First-principles data

| Formula | Symmetry | Case | Functional | Result | lab value |
|---|---|---|---|---|---|
| Ga2AlBN4 | Cm | - | DFT (PBEsol) | formation energy -0.8 eV/atom | - |
| Ba2ZrNbO6 | Fm-3m, no. 225 | - | SevenNet-l3i5 (machine-learned potential) | bulk modulus 155 GPa | - |
| GeSi4C5 | I-4, no. 82 | - | DFT (LDA) | calculated smallest direct gap 2.089 eV | - |
| Mg3ZnSe4 | R-3m, no. 166 | under 6 GPa pressure | DFT (PBEsol) | hole mass (harmonic mean over directions) 0.563 m_e | - |
| GaAlNP | R3m, no. 160 | - | DFT (PBE) | lowest optical phonon at the zone centre (negative if imaginary) 52.74 cm⁻¹ | - |
| Si7C | Amm2 | -2.4% biaxial strain in the (001) plane | Tersoff (force field) | volume 17 Å³/atom | - |
| GeSi5N8 | I-4, no. 82 | biaxially strained by +2.25% in the (100) plane | HSE06@PBE | calculated smallest direct gap 4.941 eV | - |
| SiC | P63/mmc | - | DFT (PBE) | density of states within about 0.2 eV of the Fermi level 0.113 states/eV per atom; energy relative to the R3m structure 820.0 meV/atom | - |
| W3Mo2 | Fmmm, no. 69 | biaxially strained by -2% in the (001) plane | DFT (PBE) | density of states within about 0.2 eV of the Fermi level 0.511 states/eV per atom; energy relative to the unstrained cell 21.69 meV/atom; mean in-plane stress, positive in tension -11.22 GPa | - |
| Pb4S3Se | R-3m, no. 166 | uniaxial strain ε = -2.4% along [0001] | PET-MAD-S 1.6 (machine-learned potential) | volume 27 Å³/atom | - |
| MgSnN2 | R3m | on the lattice of MgGeN2 | DFT (PBEsol) | mean distance to the nearest neighbour 1.951 Å; mean distance from the Sn site to its first shell of neighbours 1.934 Å | - |
| potassium iodide (KI) | Pm-3m, no. 221 | biaxially strained by +0.8% in the (110) plane | HSE06@PBE | calculated smallest direct gap 4.684 eV | unstrained KI (rocksalt, Fm-3m): band gap = 6.2 eV |
| Al3SbAs2 | P3m1, no. 156 | - | PBE+D2 | mean electron effective mass 0.33 m_e | - |
| SrFeSiO2 | P4/mmm | - | DFT (PBEsol) | formation energy -0.7 eV/atom | - |
| TaTi3C4 | Pm-3m, no. 221 | - | DFT (PBEsol) | density of states within about 0.2 eV of the Fermi level 0.226 states/eV per atom; shear modulus (Hill average) 213.8 GPa; Young's modulus (Hill average) 516.0 GPa; elastic constant C11 623.5 GPa; elastic constant C12 128.0 GPa; elastic constant C44 193.7 GPa | - |
| bct elemental tin | I4/mmm, no. 139 | - | WC | density of states within about 0.4 eV of the Fermi level 0.547 states/eV per atom | - |
| strontium diiodide (SrI2) | Fm-3m, no. 225 | - | PW91 | volume 44 Å³/atom | SrI2 (Pbca): volume = 41.45 Å³/atom (diffraction) |
| BiAlPAs | P3m1 | on the lattice of InAlPAs | DFT (PBEsol) | mean distance to the nearest neighbour 2.393 Å; mean distance from the Bi site to its 4 nearest neighbours 2.662 Å | - |
| In3GaP4 | Cmmm, no. 65 | - | DFT (r2SCAN) | lowest optical phonon at the zone centre (negative if imaginary) -48.93 cm⁻¹ | - |
| MnFe2Pd3 | P4/mmm, no. 123 | [001], [100] shear strain component = +4.5% | DFT (LDA) | calculated band gap 0.0 eV | - |
| MnVO4 | Cmmm, no. 65 | - | PW91 | density of states within about 0.2 eV of the Fermi level 0.474 states/eV per atom; spin polarisation near the Fermi level -20.00 %; largest spin moment on one atom 2.601 μB | - |
| Ti2W2CN | I-4m2, no. 119 | - | PET-OMat-S (machine-learned potential) | formation energy -0.5 eV/atom | - |
| Sr3Hf2ZrO9 | P4/mmm, no. 123 | biaxially strained by +3% in the (001) plane | DFT (PBEsol) | energy relative to the unstrained cell 28.11 meV/atom; mean in-plane stress, positive in tension 10.38 GPa | - |
| BNT (NaBiTi2O6) | R3, no. 146 | uniaxial strain ε = -0.8% along [0001] | DFT (r2SCAN) | energy relative to the unstrained cell 0.395 meV/atom; uniaxial stress, positive in tension -1.357 GPa | - |